formula & space group & functional & cell volume per atom [Å^3/atom] & measured \\
\hline
Ir$_7$Ru$_2$C & P$\bar{6}$m2 & DFT (r2SCAN) & 13.2 & - \\
lead(II) tellurite & R3m & hybrid DFT (HSE06) & 20.6 & PbTeO3 (C2/c): volume 17.79 Å³/atom (diffraction) \\